{"compound": "HgB2GeO6", "space_group": "R-3", "system": "-2.25% biaxial strain in the (11-20) plane", "method": "hybrid DFT (HSE06)", "computed minimum direct energy gap [eV]": 4.165}
{"compound": "orthorhombic NbNi3 intermetallic", "space_group": "Pmmn", "method": "SevenNet-l3i5 (machine-learned potential)", "enthalpy of formation [eV per atom]": -0.3, "experimental value": "formation enthalpy -130 kJ/mol (give or take 0.049, by calorimetry)"}